{"compound": "rock-salt rubidium fluoride", "space_group": "Fm-3m", "method": "r²SCAN0", "heat of formation [eV/atom]": -2.9, "lab value": "formation enthalpy = -558 kJ/mol (298 K, thermochemical tables)"}